At the GGA-PBE level, Rb5CuSe3 (space group P-62m) (+3% biaxial strain in the (11-20) plane) (remark: doubtful: the gap is so narrow that the bands may be inverted) shows an orientationally averaged effective hole mass (harmonic average) of 2.868 m_e. According to AM05, wurtzite AlSb (space group P63mc) has an orientationally averaged effective hole mass (harmonic average) of 0.212 m_e, an arithmetic mean of the Voigt and Reuss shear moduli of 28.54 GPa, a modulus of elasticity (Hill average) of 72.44 GPa, a c11 of 94.27 GPa and a c12 of 35.44 GPa. Experimentally, AlSb (F-43m) has a hole mass of 0.4 m_e. Experimentally, AlSb (zincblende, F-43m) has a shear modulus of 31.1 GPa (isotropic polycrystal average) and a Young's modulus of 79.4 GPa (isotropic polycrystal average). At the PBE+U level, Co2Zn2Ta2O9 (space group P-3c1) shows an a-axis lattice constant of 5.222 Å and a c-axis length of 14.31 Å. According to SCAN, Ca2SeTe (space group R3m) has a calculated minimum vertical band gap of 2.977 eV. According to GW (G₀W₀@PBE), 1T-SnSe2 (space group P-3m1) (+2% uniaxial strain along [1-100]) has a calculated band gap Eg of 0.63 eV. Experimentally, unstrained SnSe2 (1T layered hexagonal (trigonal), P-3m1) has a band gap of 1.21 eV (77.6 K, scanning tunneling spectroscopy). At the PBE0@PBE level, HfZrO3S (space group Pmm2) (on the lattice of HfZrO3Se) shows a calculated minimum vertical band gap of 3.749 eV. At the EAM (force field) level, L12 CuNi3 (at 2 GPa) shows a volume of 11.0 Å^3/atom. At the PET-OMAD-S+D3(BJ) (machine-learned potential) level, Sc2GaAlS6 (space group R3) (+2% uniaxial strain along [0001]) shows a volume of 18.7 Å^3/atom. At the GGA-PBEsol level, B2 GdAg (space group Pm-3m) (remark: doubtful) shows a density of states within about 0.2 eV of the Fermi energy of 0.999 states/eV per atom and a spin polarization around the Fermi energy of -7.25 %. According to EAM (force field), D0a TaNi3 (-1.2% uniaxial strain along [001]) has an energy relative to the unstrained structure of 1.089 meV/atom and a σ (uniaxial, tension positive) of -2.475 GPa. At the DFT-LDA level, Cu2NbN2Br (space group P-6m2) (+1.5% biaxial strain in the (10-10) plane) shows a volume of 12.7 Å^3/atom. According to MACE-MPA-0 (machine-learned potential), Ba2PbSnO6 (space group P4/mmm) has a volume of 15.6 Å^3/atom. At the PET-OMAD-S (machine-learned potential) level, YAl2N3 (space group Immm) shows a lowest zone-center optical phonon frequency (negative if imaginary) of -217.7 cm⁻¹. According to MACE-MPA-0 (machine-learned potential), CaCu5-type LaCo5 (at 12 GPa) has a volume of 13.5 Å^3/atom. As measured, LaCo5 (P6/mmm) at ambient pressure has a volume of 14.96 Å³/atom (diffraction). According to GGA-PBEsol, a free-standing 2D crystal of Cr4S3OBr4 (+0.5% biaxial strain in its plane) (remark: doubtful) has an ionisation energy of 5.58 eV. At the SevenNet-0+D3(BJ) (machine-learned potential) level, stannite Cu2CdSiTe4 shows a lowest zone-center optical phonon frequency (negative if imaginary) of 28.48 cm⁻¹. According to GGA-PBEsol, kyanite (Al2SiO5) (+3% uniaxial strain along [001]) has a calculated minimum vertical band gap of 5.447 eV. When unstrained Al2SiO5 (kyanite, P-1) is measured, the band gap is 9.4 eV (300 K, normal-incidence specular reflectance). According to GGA-PBE, BiTaSe4 (space group Cm) (on the lattice of BiVSe4) has an average distance from each atom to its closest neighbor of 2.628 Å and an average distance from the Ta site to its 6 nearest neighbors of 2.606 Å. At the PET-OMAD-S (machine-learned potential) level, Sn4C3Ge (space group P-4m2) shows a formation energy per atom of 0.69 eV/atom. At the GGA-PBE level, NbWSi4 (space group C2/m) (+0.75% biaxial strain in the (100) plane) shows an a-axis lattice constant of 8.653 Å, a lattice constant b of 3.281 Å, a c-axis length of 6.566 Å, a crystallographic density Dx of 7.487 g/cm3, an average distance from each atom to its closest neighbor of 2.662 Å and a distance from silicon to the closest atom in its first coordination shell of 2.658 Å. According to DFT-LDA, ScN (space group P63/mmc) has a lowest zone-center optical phonon frequency (negative if imaginary) of 246.6 cm⁻¹. According to SevenNet-0 (machine-learned potential), Ba2TlReO6 (space group Fm-3m) has a lowest zone-center optical phonon frequency (negative if imaginary) of -154.2 cm⁻¹. According to rev-vdW-DF2, h-BN (at 3 GPa) has a volume of 8.4 Å^3/atom. Measurements on BN (P63/mmc) at ambient pressure find a volume of 9.04 Å³/atom (diffraction). At the SCAN level, CdSb (space group P4/mmm) (remark: doubtful) shows a mean magnitude of the group velocity on the Fermi surface of 10.40 10⁵ m/s.